cubic ordered Ba0.5Sr0.5TiO3 (Fm-3m); DFT-PBE; cell volume per atom 12.6 Å³ per atom
full-Heusler Co2MnSi; SevenNet-0 (machine-learned potential); cell volume per atom 11.2 Å³ per atom; vs experiment: volume = 11.09 Å³/atom (diffraction)
tetragonal ordered Hf0.25Zr0.5Ti0.25O2 (I-4); PET-OMAD-S (machine-learned potential); cell volume per atom 10.8 Å³ per atom
cubic perovskite lithium barium fluoride; PW91; cell volume per atom 13.2 Å³ per atom
AlGa3PAs3 (Pm); PET-OMat-S (machine-learned potential); cell volume per atom 23.0 Å³ per atom
monoclinic TaVNb2O10 (Pm); DFT-PBEsol; cell volume per atom 16.3 Å³ per atom
ZrWC2 (P-6m2); PET-OMAD-S (machine-learned potential); cell volume per atom 11.6 Å³ per atom
orthorhombic Al6As2PSb3 (Pmm2); DFT-PBEsol; cell volume per atom 25.5 Å³ per atom
L12 AlFe3 (Pm-3m); MEAM (force field); cell volume per atom 12.3 Å³ per atom
MgZn3SSeTe2 (Pm); DFT-PBEsol; cell volume per atom 25.2 Å³ per atom
monoclinic Co2Al5 (C2/m); DFT (LDA); cell volume per atom 13.2 Å³ per atom; vs experiment: Co2Al5 (P63/mmc): volume = 13.67 Å³/atom (diffraction)
InBr (Cmcm); rev-vdW-DF2; cell volume per atom 32.2 Å³ per atom; vs experiment: volume = 32.67 Å³/atom (diffraction)
hexagonal zirconium ruthenium phosphide; MACE-MPA-0 (machine-learned potential); cell volume per atom 15.4 Å³ per atom
zinc-blende GaP (F-43m); DFT-PBE; cell volume per atom 21.3 Å³ per atom; vs experiment: volume = 20.24 Å³/atom (diffraction)
monoclinic WCrSi4 (C2/m); DFT-r2SCAN; cell volume per atom 12.6 Å³ per atom
tetragonal YIrCoSi2 (I-4m2); DFT-PBE; cell volume per atom 15.7 Å³ per atom
monoclinic In3Al3SbP3As2 (Cm); DFT-PBEsol; cell volume per atom 25.0 Å³ per atom
tetragonal BaTiO3 (P4mm); rigid-ion Morse (force field) (remark: doubtful); cell volume per atom 12.8 Å³ per atom; vs experiment: volume = 12.81 Å³/atom (298 K, diffraction)
triclinic Se2S (P1); DFT (LDA); cell volume per atom 22.0 Å³ per atom
rhombohedral CoNiTiSnO6 (R3); DFT-PBEsol; cell volume per atom 10.5 Å³ per atom
orthorhombic manganese phosphide; PET-OMat-S (machine-learned potential); cell volume per atom 12.1 Å³ per atom; vs experiment: volume = 12.34 Å³/atom (diffraction)
NaFeF3 (Cmcm); DFT-PBE; cell volume per atom 12.3 Å³ per atom; vs experiment: volume = 11.95 Å³/atom (300 K, diffraction)
orthorhombic Fe2PtCo (Pmmm); EAM (force field); cell volume per atom 11.9 Å³ per atom
orthorhombic TaNiSi2 (Pmn21); DFT-PBE; cell volume per atom 13.4 Å³ per atom